With DFT-PBE, we obtain for TiWAl4 (Amm2) an E_f of -0.21 eV atom⁻¹.
With DFT-PBEsol, we obtain for Rb2PbO2 (P212121) an incompressibility of 19 GPa.
Calculations on MgSnO3 (#160) (-2% isotropic strain within the (0001) plane) with rev-vdW-DF2 yield a lowest zone-centre optic mode frequency (negative when imaginary) of 28.58 1/cm.
With DFT-PBEsol, we obtain for CoCuAl2 (#160) a ħω_p,c of 5.598 eV, a direction-averaged ρλ of 8.891 10⁻¹⁶ Ω m², an in-plane ρλ product of 8.977 10⁻¹⁶ Ω m² and a ρλ along the c-axis of 8.724 10⁻¹⁶ Ω m².
Calculations on Zr2Ga (I4/mcm) with DFT-PBEsol yield a D(E) averaged from about 0.2 eV below to about 0.2 eV above E_F of 0.993 states/eV per atom.
With DFT-PBEsol, we obtain for BaPbHf2O6 (#123) (-3% isotropic strain within the (001) plane) a calculated lowest direct band-gap energy E_dir of 3.479 eV.
With CHGNet 0.3.0 (machine-learned potential), we obtain for rock-salt YSb (constrained to the YBi lattice) an incompressibility of 34 GPa. In the lab, YSb (Fm-3m) shows a bulk modulus of 58 GPa (synchrotron powder X-ray diffraction under pressure).
Calculations on ScCdGe (#186) (constrained to the ScAuGe lattice) with rSCAN yield a D(E) averaged from about 0.2 eV below to about 0.2 eV above E_F of 0.504 states/eV per atom.
Calculations on Al2PCl (#187) (constrained to the Ga2PCl lattice) with PBE0@PBE yield a calculated band gap E_g of 1.89 eV.
Calculations on NbW3Se8 (#25) (-2% isotropic strain within the (010) plane) with DFT (r2SCAN) (remark: doubtful) yield a D(E) averaged from about 0.4 eV below to about 0.4 eV above E_F of 0.265 states/eV per atom.
With DFT-PBE, we obtain for a sheet of CuGeO2 (remark: doubtful) a WF of 4.89 eV.
Calculations on Gd3Mn4Co7B4 (#65) with PBE+U yield a cell parameter a of 5.138 Å, a b lattice parameter of 8.764 Å and a lattice parameter c of 9.987 Å.
With MACE-MPA-0 (machine-learned potential), we obtain for HfIn3N4 (Pm-3m) an E_f of -0.14 eV atom⁻¹.
Calculations on AgCu2Ga (#123) (+1% isotropic strain within the (001) plane) with DFT (r2SCAN) (remark: doubtful) yield an energy relative to the unstrained structure of 0.710 meV atom⁻¹.
With DFT-PBEsol, we obtain for NiFe (#187) a mass per unit volume of 8.870 g cm⁻³, an average nearest-neighbor distance of 2.469 Å, a cell parameter a of 2.469 Å, a lattice parameter c of 4.060 Å and an average nearest-neighbor distance at the 12-coordinate Fe site of 2.475 Å. In the lab, NiFe (tetrataenite, P4/mmm) shows a density of 8.28 g/cm³.
With DFT (LDA), we obtain for ordered MoSe0.5Te1.5 (#156) (+2.4% biaxial strain parallel to (0001), zero out-of-plane strain) a harmonic mean of the directional hole effective masses of 1.119 m_e.
With DFT-PBE, we obtain for Pb2SnTi3O9 (#123) a cell parameter a of 3.962 Å, a lattice parameter c of 11.88 Å, a mass per unit volume of 7.307 g cm⁻³, an average nearest-neighbor distance of 2.141 Å, a shortest Sn–neighbor distance in the first coordination shell of 2.784 Å and a largest Sn–ligand distance in the first coordination shell of 2.801 Å.
Calculations on LaYO3 (#156) (uniaxial [0001] strain of +0.75%) with DFT-PBEsol (remark: doubtful) yield a harmonic mean of the directional hole effective masses of 1.116 m_e.
Calculations on RbKLu2S4 (#12) with DFT-PBE yield a V/N of 25.9 Å³ per atom.
Calculations on a sheet of NbW2S6 (biaxially strained in plane by +2%) with r2SCAN+rVV10 yield a WF of 5.97 eV.
With GW (G₀W₀@PBE), we obtain for alpha-GaN (+2% biaxial strain parallel to (0001), zero out-of-plane strain) a calculated lowest direct band-gap energy E_dir of 2.431 eV. In the lab, unstrained GaN (P63mc) shows a band gap of 3.45 eV (298 K, direct).
Calculations on GaAlAsSb (#160) (+1.6% isotropic strain within the (0001) plane) with DFT-PBE yield a cell parameter a of 4.314 Å, a lattice parameter c of 20.61 Å, a mass per unit volume of 4.399 g cm⁻³, an average nearest-neighbor distance of 2.559 Å, a shortest Sb–neighbor distance in the first coordination shell of 2.662 Å and a largest Sb–ligand distance in the first coordination shell of 2.690 Å.
Calculations on Mg2ZrTiO6 (P4/mmm) with DFT-PBEsol (remark: doubtful: it includes the strain energy of another functional's geometry) yield an E_f of -2.58 eV atom⁻¹.
With GFN1-xTB (tight binding), we obtain for LiC6 (#191) (-3% isotropic strain within the (0001) plane) a lowest zone-centre optic mode frequency (negative when imaginary) of -189.9 1/cm.